compound, symmetry, system, method, mean atomic volume [A^3/atom], experiment
TiMo3S4Te4, "P3m1, no. 156", -0.5% uniaxial strain along [11-20], r2SCAN+D3(BJ), 21.7, -
Nb4WCr, "P4/mmm, no. 123", -, r2SCAN meta-GGA, 16.6, -
YAlO3 (yttrium monoaluminate), "P21/m, no. 11", -, optB88-vdW, 13.8, YAlO3 (P63/mmc): volume 12.34 Å³/atom (diffraction)
Zn3Ga3Te2SeI3, P31m, -, optB88-vdW, 31.1, -
Mn2N (dimanganese nitride), "P63/mmc, no. 194", +1.2% biaxial strain in the (0001) plane, TPSS, 8.8, -
LaCuGa2Al4, P4/mmm, -, DFT (PBEsol), 18.2, -
Nb3Rh, "Fm-3m, no. 225", -, MS0, 16.5, Nb3Rh (Pm-3n): volume 16.73 Å³/atom (diffraction)
TiAu2, "I4/mmm, no. 139", +2.4% biaxial strain in the (100) plane, MACE-MPA-0 (machine-learned potential), 17.5, unstrained TiAu2 (I4/mmm): volume 16.74 Å³/atom (diffraction)
CsCuSe, "Cmcm, no. 63", +1.2% uniaxial strain along [100], MACE-MPA-0+D3(BJ) (machine-learned potential), 35.5, -
InGaAlAs3, "P3m1, no. 156", +3% uniaxial strain along [0001], DFT (PBEsol), 25.0, -
epsilon-indium(II) selenide, -, +0.5% uniaxial strain along [11-20], MACE-MPA-0+D3(BJ) (machine-learned potential), 30.3, -
GaAlP2, "P-4m2, no. 115", -2.4% biaxial strain in the (110) plane, r2SCAN meta-GGA, 19.8, -
Li2Ca2SbBi, "P-6m2, no. 187", -, optB88-vdW, 25.3, -
KMgP, "P4/nmm, no. 129", -, DFT (PBEsol), 24.4, -
SrIn2O4 (strontium indium oxide), "Fd-3m, no. 227", -, r2SCAN meta-GGA, 15.2, SrIn2O4 (Pnma): volume 13.10 Å³/atom (diffraction)
ZrGa2Al3, "P-4m2, no. 115", -, DFT-LDA, 17.4, -
MgAs2, "I4122, no. 98", at 3 GPa, mBEEF, 22.6, -
CaZnSn, "P63/mmc, no. 194", -, HSEsol, 24.5, CaZnSn (P63mc): volume 23.86 Å³/atom (diffraction)
LuNiGa, "P-6m2, no. 187", -, optB86b-vdW, 17.3, -
Mg2Hg2Se3Te, "P3m1, no. 156", -1% biaxial strain in the (0001) plane, DFT (PBEsol), 28.8, -
In3Al2As5, Imm2, -, r2SCAN+D3(BJ), 25.7, -
HfSn3S3Se5, P3m1, -, r2SCAN+rVV10, 24.9, -
Sn2Si2CGe3, "Amm2, no. 38", -1.5% uniaxial strain along [001], DFT (PBEsol), 21.2, -
Ga2NAs, "R3m, no. 160", at 3 GPa, DFT-LDA, 15.9, -
InTaO4 (indium orthotantalate), "C2/m, no. 12", -, r2SCAN+D3(BJ), 14.1, InTaO4 (P2/c): volume 11.98 Å³/atom (diffraction)
RbLi2OCl, "P4/mmm, no. 123", -, DFT (PBEsol), 19.4, -
orthorhombic NiGe, Pnma, +3% uniaxial strain along [010], rev-vdW-DF2, 13.6, unstrained NiGe (Pnma): volume 13.40 Å³/atom (diffraction)
Pt3S4Te2, "C2/m, no. 12", -, rev-vdW-DF2, 22.3, -
Mg3Hf2TiIr3Al3, "Imm2, no. 44", +0.75% biaxial strain in the (001) plane, MACE-MPA-0 (machine-learned potential), 16.2, -
Ga2AlSb3, "Cm, no. 8", -, DFT (PBEsol), 28.8, -
SrH2PbO2BrCl, Cm, +2% uniaxial strain along [100], MS0, 19.2, -
Lu3Se2SF3, "R32, no. 155", -, r2SCAN+SOC, 16.8, -